Cs2PdSe2 [Pbam, no. 55] was studied in GGA-PBEsol, where its cell volume per atom equals 31.3 A^3/atom. Within r²SCAN, TiNb2C [Pmn21] is found to have a cell volume per atom of 14.8 A^3/atom. GdBiO4 [P2_1/c, no. 14] was studied in r²SCAN, where its cell volume per atom equals 13.8 A^3/atom. Within r²SCAN, InBNP [Cm, no. 8] is found to have a cell volume per atom of 15.8 A^3/atom. Within GGA-PBEsol, Pd2Cu7Al3 [Imm2, no. 44] is found to have a cell volume per atom of 12.5 A^3/atom. La2Zn3Ag5 [C2] was studied in GGA-PBEsol, where its cell volume per atom equals 20.7 A^3/atom. Within GGA-PBEsol, BaSr2TeS2 [Cc, no. 9] is found to have a cell volume per atom of 31.5 A^3/atom. Within r²SCAN-L, MgZn3Se2S2 [Cmm2, no. 35] is found to have a cell volume per atom of 22.0 A^3/atom. Ra2MgF6 [I4/mmm] was studied in PET-MAD-S 1.6 (machine-learned potential), where its cell volume per atom equals 16.6 A^3/atom. Y2S3 (yttrium sulfide) [Pnma, no. 62] was studied in r²SCAN, where its cell volume per atom equals 21.6 A^3/atom. Measurements on Y2S3 (P21/m) find a volume of 23.57 Å³/atom (293 K, diffraction). Pb6Te3SeS2 [Pmmm, no. 47] was studied in HISS, where its cell volume per atom equals 30.8 A^3/atom. Within r²SCAN, PbGeN6Br2 [Pm, no. 6] is found to have a cell volume per atom of 18.1 A^3/atom. Within PET-OMat-S (machine-learned potential), Ta5VFeIr [Pmm2, no. 25] is found to have a cell volume per atom of 16.3 A^3/atom. Hf2ZrTiN2 [Amm2, no. 38] was studied in MACE-MPA-0 (machine-learned potential), where its cell volume per atom equals 14.9 A^3/atom. Ba2CaLa3Ge3Sn3 [C2, no. 5] was studied in r²SCAN+D3(BJ), where its cell volume per atom equals 30.8 A^3/atom. Mg3SSe2 [Immm, no. 71] was studied in GGA-PBEsol, where its cell volume per atom equals 19.3 A^3/atom. Within r²SCAN+SOC, Zr2ZnAl [I4/mmm, no. 139] is found to have a cell volume per atom of 18.8 A^3/atom. Ir8Cu2Al5Ga [Amm2, no. 38] was studied in r²SCAN, where its cell volume per atom equals 13.3 A^3/atom. Within GGA-PBEsol, YSc2Ni3 [P4/mmm, no. 123] is found to have a cell volume per atom of 16.3 A^3/atom. ordered Na0.25Li0.75O [Cm, no. 8] was studied in GGA-PBEsol, where its cell volume per atom equals 10.2 A^3/atom. Ag3Au3In2 [C2, no. 5] was studied in MACE-MPA-0 (machine-learned potential), where its cell volume per atom equals 18.9 A^3/atom. Within HSE, VW3Pd2 [P4mm, no. 99] is found to have a cell volume per atom of 15.0 A^3/atom. Within SevenNet-0+D3(BJ) (machine-learned potential), ordered K1.25Na0.75O [Imm2, no. 44] is found to have a cell volume per atom of 21.1 A^3/atom. Within r²SCAN, Ge8SnSi [Cm] is found to have a cell volume per atom of 23.6 A^3/atom.